Simulation summary

According to r²SCAN, LuBa₂Cu₃O₆ (P4/mmm, no. 123) (biaxial ε∥ = +1%, (110) plane) has a lattice constant a of 3.832 Å, a lattice constant c of 12.05 Å, a density of 6.910 g/cm³, a mean distance to the nearest neighbour of 2.067 Å, a shortest distance from Cu to its first shell of neighbours of 1.799 Å and a longest distance from Cu to its first shell of neighbours of 1.922 Å. When unstrained LuBa2Cu3O6 (P4/mmm) is measured, a = 3.84, c = 11.841 Å (diffraction).
At the PBE+U level, Mn₂FeAsO₇ (Cm, no. 8) shows a lattice constant a of 6.105 Å, a lattice constant b of 9.037 Å, a lattice constant c of 5.140 Å and a β of the conventional cell of 97.80 °.
At the HSE06 level, Sn3In2O6 (I4/mmm) shows a calculated band gap of 0.90 eV.
At the PBEsol level, TaGe (F4̄3m, no. 216) shows a density of states within about 0.2 eV of the Fermi level of 0.818 states/eV per atom and a mean Fermi velocity of 3.876 10⁵ m/s.
According to r²SCAN, B₄N₃Sb (Pmm2, no. 25) has a density of states within about 0.2 eV of the Fermi level of 0.121 states/eV per atom.
At the SevenNet-l3i5 (machine-learned potential) level, In₂GaAlO₆ (R3, no. 146) (uniaxial strain ∥ [0001]: +1%) shows an energy relative to the unstrained cell of 0.673 meV/atom and a uniaxial stress, positive in tension of 1.958 GPa.
At the AM05 level, HfWO₅ (I4mm, no. 107) shows a calculated smallest direct gap of 1.526 eV.
According to r2SCAN+rVV10, La₂TiGaO₆ (P4/mmm, no. 123) (external pressure of 5 GPa) has a density of states at the Fermi level of 0.251 states/eV per atom and a largest spin moment on one atom of 0.401 μB.